r²SCAN predicts that Ti₂HfMoC₄ (C2/m) (+1.5% biaxial strain in the (001) plane, other dimensions held) has an avg. NN distance rNN of 2.187 angstrom, a shortest Mo–X distance (X in the first shell) of 2.201 angstrom and a first-shell Mo bond distance (max.) of 2.236 angstrom. PBEsol predicts that Y₂GaAlN₄ (C2/m) (+1% uniaxial strain along [010], other dimensions held) has a calculated direct band gap of 1.663 eV. As measured, P (Cmce) has a volume of 19.03 Å³/atom (293 K, diffraction). rev-vdW-DF2 gives phosphorus (P) (Im-3m) a cell volume per atom of 14.4 A^3/atom. r²SCAN predicts that Ta2CoB2 (Immm) has a crystallographic density Dx of 13.43 g/cm^3, an avg. NN distance rNN of 2.148 angstrom, a length of lattice vector a of 3.234 angstrom, a b of 4.662 angstrom, a cell length c of 7.257 angstrom and a Ta-site bond length averaged over the 15 nearest neighbours of 2.680 angstrom. LDA gives Nb₄Mo (R-3m) a DOS within ~0.2 eV of EF of 1.072 states/eV per atom. HSE06 predicts that BaLi₄Sb₂ (R-3m) has an electron effective mass m* of 0.38 m0. PBEsol predicts that Ag₂CeN₂ (P-3m1) has a DOS within ~0.2 eV of EF of 0.168 states/eV per atom. PBEsol predicts that LaRu₂Zn₂C (P4/mmm) has a formation energy of -0.29 eV atom⁻¹. PBEsol gives MnWP₂ (P6₃/mmc) a DOS within ~0.2 eV of EF of 0.498 states/eV per atom, a modulus of rigidity (Hill average) of 136.8 GPa, a modulus of elasticity (Hill average) of 337.1 GPa, an elastic modulus C11 of 330.3 GPa, an elastic modulus C12 of 116.0 GPa and an elastic modulus C13 of 157.0 GPa. HSE06 gives TaV₂MoO₆ (R3) (remark: doubtful) a calculated band gap of 0.00 eV. r2SCAN+rVV10 predicts that Ge₃Ga₂Te₆ (R-3m) has a cell volume per atom of 26.7 A^3/atom. GLLB-SC predicts that Cu₂CdHfSe₄ (I-42m) (-1% uniaxial strain along [001]) has a calculated direct band gap of 2.288 eV. LDA predicts that Ba₂IrS₆ (Fm-3m) has a DOS within ~0.2 eV of EF of 1.230 states/eV per atom. r²SCAN gives CsRbSn2O3 (R-3m) a cell volume per atom of 25.1 A^3/atom. PET-OMat-S (machine-learned potential) gives AcRuCoO₆ (P312) (remark: without LO-TO splitting) a top zone-centre optical mode of 664 cm⁻¹. SevenNet-0 (machine-learned potential) predicts that Y₂Ni₄AlGe₃ (P-4m2) has a formation energy of -0.74 eV atom⁻¹. r²SCAN predicts that Rb₂AgHoF₆ (P4/mcc) has a magnetic moment of 0.40 μ_B/atom. r²SCAN gives YGa₃ (Pm-3m) (-2% biaxial strain in the (001) plane) a cell volume per atom of 18.5 A^3/atom. r²SCAN gives La₄ZnAg₂Ga (R-3m) (R-3m order with 50% unlike pairs) a crystallographic density Dx of 6.913 g/cm^3, an avg. NN distance rNN of 3.251 angstrom, a length of lattice vector a of 5.352 angstrom and a cell length c of 52.66 angstrom. PBEsol predicts that Ti₂Co₃Rh₃ (R-3m) has a calculated band gap of 0.00 eV. Experiment gives GeSe2 (P21/c) a band gap of 2.74 eV (at an unstated temperature). HSE06 gives germanium diselenide (GeSe₂) (Fdd2) a calculated direct band gap of 2.628 eV. PBEsol gives Pt3Se (Cmcm) a cell volume per atom of 16.1 A^3/atom. rev-vdW-DF2 predicts that SiCl₃ (R-3) (at 0.5 GPa) has an onset of the high-absorption region (α ≥ 10/μm) of 5.104 eV, a R at 589 nm of 9.451 %, an index of refraction n for 589 nm light of 1.888, an extinction coefficient κ (λ = 589 nm) of 0.000, an index of refraction n for 193 nm light of 2.190 and an extinction coefficient κ (λ = 193 nm) of 0.456. TM predicts that Ti3Fe4Ga (P4/mmm) (+1.5% biaxial strain in the (001) plane) has a R at 589 nm of 59.04 %, an index of refraction n for 589 nm light of 5.041, an extinction coefficient κ (λ = 589 nm) of 3.569, an index of refraction n for 193 nm light of 1.115 and an extinction coefficient κ (λ = 193 nm) of 2.206. GW (G₀W₀@PBEsol) gives SrZnOTe (P6₃mc) a calculated band gap of 3.03 eV. r²SCAN predicts that MoNi₃Ge₂Si₂ (Amm2) has a calculated band gap of 0.00 eV. PBEsol gives CoAg (R-3m) (at 2 GPa) a ΔV/V0 of -1.239 %. r²SCAN gives V₄C₂SnGe (P-6m2) a calculated band gap of 0.00 eV. PBEsol predicts that TiMoAuAl₅ (Pmm2) (remark: without LO-TO splitting) has a top zone-centre optical mode of 374 cm⁻¹. mBJ gives Na₂LaReN₄ (I-4) a calculated band gap of 2.83 eV. r²SCAN gives CaFeSi2O6 (C2/c) (spins ferromagnetic) a maximum local spin moment of 3.677 μB. vdW-DF predicts that Tl4C2Te5Se (C2) has a calculated direct band gap of 0.957 eV.